With MACE-MPA-0 (machine-learned potential), we obtain for Al2BiLaO6 [P4/mmm] (remark: without LO-TO splitting) a highest zone-center phonon frequency of 650 cm-1.

Calculations on CN2Ti3 [P21/m] (-3% (001) biaxial strain) with DFT (PBEsol) yield a density of states within about 0.4 eV of the Fermi level of 0.343 states/eV per atom.

Experiment gives Ga3AlN4 (alloy, P63mc) a band gap of 3.95 eV (film, 106 nm, 300 K, spectroscopic ellipsometry). Calculations on Ga3AlN4 [P3m1] (+1.6% uniaxial strain along [0001]) with DFT (LDA) yield a computed band gap of 2.21 eV.

Calculations on TiW4Ru5 [P4/mmm] (on the lattice of TiNb4Ru5) with DFT (PBEsol) (remark: doubtful) yield a density of states within about 0.2 eV of the Fermi level of 1.203 states/eV per atom.

With DFT (PBEsol), we obtain for Ba2STe [R-3m] (on the lattice of Eu2STe) a computed band gap of 0.58 eV.

Calculations on Co3MnNi3Pt [P-4m2] with DFT (PBEsol) yield a density of states within about 0.2 eV of the Fermi level of 1.487 states/eV per atom, a spin polarisation near the Fermi level of -19.80 % and a largest spin moment on one atom of 2.536 μB.

Calculations on Al2CuNi [P4/mmm] (-1% (001) biaxial strain) with revPBE yield a density of states within about 0.2 eV of the Fermi level of 0.221 states/eV per atom.

With DFT (PBE), we obtain for C3CrMoTa [P3m1] (-1% (0001) biaxial strain) a density of states within about 0.2 eV of the Fermi level of 0.475 states/eV per atom, a spin polarisation near the Fermi level of 3.88 %, a largest spin moment on one atom of 1.516 μB, an energy relative to the unstrained cell of 3.190 meV/atom and a mean in-plane stress, positive in tension of -5.063 GPa.

Calculations on KSr2AsF2 [P-6m2] (at 2 GPa) with DFT (PBEsol) yield a volume of 23.2 Å³/atom.

Calculations on O9Pb3Ti2Zr [P4mm] (uniaxial [001] strain of +1%, laterally clamped) with DFT (LDA) yield a mean distance to the nearest neighbour of 2.035 Å, a shortest distance from O to its first shell of neighbours of 1.768 Å and a longest distance from O to its first shell of neighbours of 2.211 Å.

Calculations on GaN2Sc [P3m1] with AM05 yield a volume of 12.9 Å³/atom.

With DFT (PBE), we obtain for Ga2InN4Sc [R3m] a volume of 11.0 Å³/atom.

With r2SCAN+D3(BJ), we obtain for antimony selenide [C2/m] a mean distance from the Se site to its first shell of neighbours of 2.862 Å.

Calculations on Mg8S3Se3Te2 [P3m1] with PET-OMat-S (machine-learned potential) yield a bulk modulus of 43 GPa.

With DFT (PBEsol), we obtain for TaWMo [I4mm] a density of states within about 0.2 eV of the Fermi level of 0.372 states/eV per atom, a mean Fermi velocity of 8.372 10⁵ m/s, a Drude plasma energy (mean over directions) of 6.993 eV, a Drude plasma energy (in the basal plane) of 7.212 eV, a Drude plasma energy (along c) of 6.531 eV and a resistivity times mean free path, ρλ (mean over directions) of 9.367 10⁻¹⁶ Ω m².

Calculations on a nanosheet of hafnium ditelluride with DFT (PBE) yield a density of states within about 0.2 eV of the Fermi level of 0.241 states/eV per atom and a mean in-plane Young's modulus of the sheet of 43.00 N/m.

In experiments on FeP (Pnma), a = 5.203, b = 3.108, c = 5.802 Å (orthorhombic MnP-type, Pnma setting, powder X-ray diffraction, on the paper's own axes) and the density is 6.07 g/cm³ (orthorhombic). Calculations on murashkoite (iron monophosphide) with DFT (PBEsol) yield a lattice constant a of 5.103 Å, a lattice constant b of 3.008 Å, a lattice constant c of 5.716 Å, a density of 6.572 g/cm³ and a mean distance to the nearest neighbour of 2.207 Å.

Experiment gives TaSi2 (P6422) a volume of 14.47 Å³/atom (diffraction). Calculations on tantalum disilicide [I4/mmm] with DFT (PBEsol) yield a volume of 14.4 Å³/atom.

With Stillinger-Weber (force field), we obtain for Cd3HgS2Se2 [P3m1] (biaxially strained by +3% in the (0001) plane, cell otherwise fixed) an energy relative to the unstrained cell of 20.02 meV/atom and a mean in-plane stress, positive in tension of 3.857 GPa.

With PBEsol+D3(BJ), we obtain for a nanosheet of InSb3Se6 (remark: doubtful) an ionization energy of 5.25 eV.

Calculations on CaIMgP [R3m] (same cell size and shape as CaMgPBr) with PBE0@PBE yield a computed smallest direct gap of 3.884 eV.

Calculations on NbS2 [P-3m1] with GFN1-xTB (tight binding) yield a lowest optical phonon at the zone centre (negative if imaginary) of 136.4 cm⁻¹.

With HSE06@PBE, we obtain for GeO4Si [P21] (uniaxial [100] strain of +3%, laterally clamped) a computed band gap of 5.88 eV.

With DFT (PBE), we obtain for CRh3Y [Pm-3m] (uniaxial strain ∥ [111]: +3%) (remark: without LO-TO splitting) a highest zone-center phonon frequency of 323 cm-1.

Calculations on O6PbSr2Zr [Pmm2] with SevenNet-l3i5 (machine-learned potential) (remark: without LO-TO splitting) yield a highest zone-center phonon frequency of 674 cm-1.

When unstrained LaAlO3 (Pm-3m) is measured, the volume is 11.11 Å³/atom (diffraction). Calculations on lanthanum aluminate [Imma] (+2.4% (001) biaxial strain) with r2SCAN+D4 yield a volume of 11.2 Å³/atom.

Measurements on unstrained MnS (α, Fm-3m) find an ordered moment of 5 μB (for Mn, low temperature, neutron diffraction). Calculations on manganese sulfide [Cmc21] (uniaxial strain ∥ [001]: +0.5%) with vdW-DF-cx yield a largest spin moment on one atom of 4.080 μB.

Experimentally, Mo5Si3 (I4/mcm) has a band gap of 0 eV (metallic, no gap). Calculations on pentamolybdenum trisilicide [P63/mcm] with rSCAN yield a computed band gap of 0.00 eV.

With WC, we obtain for Co2MnNi [P4mm] a net magnetic moment of 1.10 μB/atom.

With WC, we obtain for MoTiTe4 [P4/mmm] (-1.5% biaxial strain in the (001) plane) a computed band gap of 0.00 eV.

Calculations on CuGeInS4 [I-4] (+1.2% (001) biaxial strain) with CHGNet 0.3.0 (machine-learned potential) yield a volume of 23.1 Å³/atom.

With DFT (PBEsol), we obtain for Mg2MoO7Si [Cm] a hole mass (harmonic mean over directions) of 3.200 m_e.